First-principles data

Calculations on Cu2SiS3 (Cmc21, orthorhombic) (gap: HSE06, wavelength: 589, thickness: 500) with r2SCAN with independent particles and HSE06's gap, at long wavelengths yield an independent-particle refractive index in the long-wavelength limit of 2.65 and an IPA birefringence Δn(0) in the static limit of 0.081.
Calculations on an interstitial Ni atom (Ni_i) in CuGeAsTe (R3m, rhombohedral) with r2SCAN+rVV10 (remark: with one Cu atom pushed out of its site) yield an effective volume of one added nickel atom of 8.5 Å^3.
With r2SCAN, we obtain for GaZn2CuTe4 (I-42m, tetragonal) a density of 5.76 g/cm^3, an energy relative to competing phases of 5 meV/atom and a cohesive energy (E_coh) of 2.79 eV per atom.
With r2SCAN, we obtain for SnGa11Nb18 (C2, monoclinic) a net magnetization of 0.00 μB/atom.
With r2SCAN, we obtain for LaY3Sc4O12 (Pm) a density of 5.15 g/cm^3, an energy relative to competing phases of 20 meV/atom and a cohesive energy (E_coh) of 7.16 eV per atom.
Calculations on 1T-CrSe2 with optB88-vdW yield a computed bandgap of 0.00 eV. Experiment gives CrSe2 (1H (trigonal prismatic) monolayer, P63/mmc) a band gap of 0.75 eV (monolayer, film, nanostructure, scanning tunneling spectroscopy).
With r2SCAN, we obtain for V6MnGa (R-3m) a density of 6.87 g/cm^3, an energy relative to competing phases of 65 meV/atom, a cohesive energy (E_coh) of 4.40 eV per atom and a total density of states (TDOS) at EF of 0.82 per eV per atom.
With r2SCAN, we obtain for Hf2N (P42/mnm, tetragonal) a density of 13.37 g/cm^3, a cohesive energy (E_coh) of 7.19 eV per atom and a total density of states (TDOS) at EF of 0.403 per eV per atom.
With r2SCAN, we obtain for SrGeO3 (P-1, triclinic) a bulk modulus B0 of 72 GPa. Experiment gives SrGeO3 (Pm-3m) a bulk modulus of 203 GPa (powder, synchrotron X-ray diffraction at 22-55 GPa).
With r2SCAN, we obtain for HfCdO3 (101) (Pnma, orthorhombic) a surface energy σ of 1.38 J m-2.
Calculations on GaSc3O (Pm-3m, cubic) with r2SCAN+rVV10 yield a bulk modulus B0 of 115 GPa.
With r2SCAN+rVV10, we obtain for GdSiI (P-3m1) a computed bandgap of 0.00 eV.
Calculations on InPr3O (100) (Pm-3m, cubic) with r2SCAN (remark: on the Pr2O side of (100), next to In and Pr) yield a N2 dissociation barrier relative to the adsorbed molecule at the r2SCAN level of 1.19 eV.
Calculations on Sn4TcLi (I4/mcm, tetragonal) with r2SCAN+rVV10 yield a volume of 20.9 A^3/atom.
With r2SCAN+rVV10, we obtain for CoCaOTe (P63mc, hexagonal) a bulk modulus B0 of 59 GPa.
With r2SCAN, we obtain for InSbO4 (P2/c, monoclinic) a volume of 12.1 A^3/atom.